| Compound | Space group | Case | Theory | Remark | Volume [Å^3/atom] | experiment |
|---|---|---|---|---|---|---|
| trigonal InGaSbCl | No. 156 | external pressure of 2 GPa | rev-vdW-DF2 | - | 25 | - |
| cubic NiO2 | No. 227 | - | LDA+U | - | 9 | - |
| TiWCu6 | Pmm2 | - | DFT (r2SCAN) | - | 13 | - |
| WZ GaAs | - | - | Tersoff (force field) | - | 23 | GaAs (F-43m): volume 22.59 Å³/atom (diffraction) |
| NiCu7In4 | P-3m1 | - | PET-OMat-S (machine-learned potential) | - | 15 | - |
| tetragonal RuCo2Pd | No. 123 | - | DFT (PBEsol) | doubtful | 12 | - |
| trigonal CdHgSSe | No. 156 | -1% equibiaxial strain in (0001) | optB88-vdW | - | 28 | - |
| trigonal Rb4PtPdC4 | No. 164 | - | DFT (PBEsol) | - | 26 | - |
| monoclinic PdNi3Ge2Si2 | No. 6 | - | revPBE | - | 14 | - |
| rhombohedral La3ScO6 | No. 148 | -0.5% equibiaxial strain in (11-20) | PET-OMAD-S (machine-learned potential) | - | 16 | - |
| orthorhombic MgSb2O6 | No. 65 | - | DFT (PBE) | - | 12 | MgSb2O6 (P42/mnm): volume 10.97 Å³/atom (diffraction) |
| orthorhombic ScCuOTe | No. 25 | - | DFT (PBEsol) | - | 18 | - |